Calculated properties

HSE06+D3(BJ) predicts that dehydroxylated pyrophyllite (Al2Si4O11) (space group P-1, #2) (-1.5% uniaxial strain along [010]) (remark: without LO-TO splitting) has a highest-frequency Γ mode without LO–TO splitting of 1158 1/cm.
GGA-PBEsol predicts that SrAg5 (space group F-43m, #216) (on the lattice of CaAg5) (remark: without LO-TO splitting) has a highest-frequency Γ mode without LO–TO splitting of 252 1/cm.
GGA-PBEsol gives CdPb2S3 (space group Immm) (+1.6% biaxial strain in the (001) plane) (remark: without LO-TO splitting) a highest-frequency Γ mode without LO–TO splitting of 232 1/cm.
r²SCAN predicts that Li2PbGeS4 (space group I-42m, #121) (-2.4% uniaxial strain along [001]) (remark: without LO-TO splitting) has a highest-frequency Γ mode without LO–TO splitting of 392 1/cm.
HSE predicts that spinel nickel germanate (-1% biaxial strain in the (001) plane) (remark: without LO-TO splitting) has a highest-frequency Γ mode without LO–TO splitting of 782 1/cm.
HSEsol predicts that Tl3BiTe4 (space group I4/mmm, #139) (remark: without LO-TO splitting) has a highest-frequency Γ mode without LO–TO splitting of 104 1/cm.
r²SCAN gives CsRb2LuI6 (space group R3) (remark: without LO-TO splitting) a highest-frequency Γ mode without LO–TO splitting of 124 1/cm.
r2SCAN+D3(BJ) gives AlGaSnI6 (space group R3) (+1% uniaxial strain along [1-100], other dimensions held) (remark: without LO-TO splitting) a highest-frequency Γ mode without LO–TO splitting of 374 1/cm.
HISS predicts that HfRuCuSi2 (space group I-4m2, #119) (remark: without LO-TO splitting) has a highest-frequency Γ mode without LO–TO splitting of 541 1/cm.
HSE predicts that Zn5NiO6 (space group C2/m, #12) (+1.5% shear strain between [100] and [010]) (remark: without LO-TO splitting) has a highest-frequency Γ mode without LO–TO splitting of 542 1/cm.
r²SCAN gives Gd3GaO (space group Pm-3m, #221) (-3.6% uniaxial strain along [001]) (remark: not the ground state; without LO-TO splitting) a highest-frequency Γ mode without LO–TO splitting of 435 1/cm.
PET-MAD-S 1.6 (machine-learned potential) gives Pd2AuZn3 (space group P4/mmm) (remark: without LO-TO splitting) a highest-frequency Γ mode without LO–TO splitting of 194 1/cm.
r2SCAN+D3(BJ) gives AgAuS2 (space group C2/m, #12) (remark: without LO-TO splitting) a highest-frequency Γ mode without LO–TO splitting of 327 1/cm.
DFT-LDA gives B2 IrAl (space group Pm-3m, #221) (-2.25% uniaxial strain along [001]) (remark: without LO-TO splitting) a highest-frequency Γ mode without LO–TO splitting of 302 1/cm.
GGA-PBEsol gives Hg4BeS4Se (space group R3m, #160) (remark: without LO-TO splitting) a highest-frequency Γ mode without LO–TO splitting of 589 1/cm.
HSE predicts that Hf2V3Co (space group R-3m, #166) (+2% uniaxial strain along [11-20], other dimensions held) (remark: without LO-TO splitting) has a highest-frequency Γ mode without LO–TO splitting of 323 1/cm.
GGA-PBEsol gives ZnTaVO6 (space group P1, #1) (+2% biaxial strain in the (001) plane) (remark: without LO-TO splitting) a highest-frequency Γ mode without LO–TO splitting of 976 1/cm.
r²SCAN predicts that CuHg2AlSe4 (space group I-4, #82) (remark: without LO-TO splitting) has a highest-frequency Γ mode without LO–TO splitting of 351 1/cm.
rVV10 predicts that Au2Tl2I3Br5 (space group P1, #1) (+3% biaxial strain in the (001) plane) (remark: without LO-TO splitting) has a highest-frequency Γ mode without LO–TO splitting of 216 1/cm.
DFT-LDA gives rock-salt scandium mononitride (space group Fm-3m, #225) (+4.5% uniaxial strain along [111], other dimensions held) (remark: without LO-TO splitting) a highest-frequency Γ mode without LO–TO splitting of 281 1/cm. In the lab, ScN (Fm-3m) shows a highest zone-centre phonon of 340.7 cm⁻¹ (film, spectroscopic ellipsometry).
HSE gives AuSnSb (space group P3m1, #156) (at 6 GPa) (remark: without LO-TO splitting) a highest-frequency Γ mode without LO–TO splitting of 143 1/cm.
GGA-PBEsol gives V3Ru (space group Immm, #71) (remark: without LO-TO splitting) a highest-frequency Γ mode without LO–TO splitting of 312 1/cm.
r²SCAN gives LiMoOsAl (space group F-43m) (+2.4% biaxial strain in the (001) plane, other dimensions held) (remark: without LO-TO splitting) a highest-frequency Γ mode without LO–TO splitting of 450 1/cm.
GGA-PBEsol predicts that MgHgC4N4S4 (space group I-4, #82) (remark: without LO-TO splitting) has a highest-frequency Γ mode without LO–TO splitting of 2158 1/cm.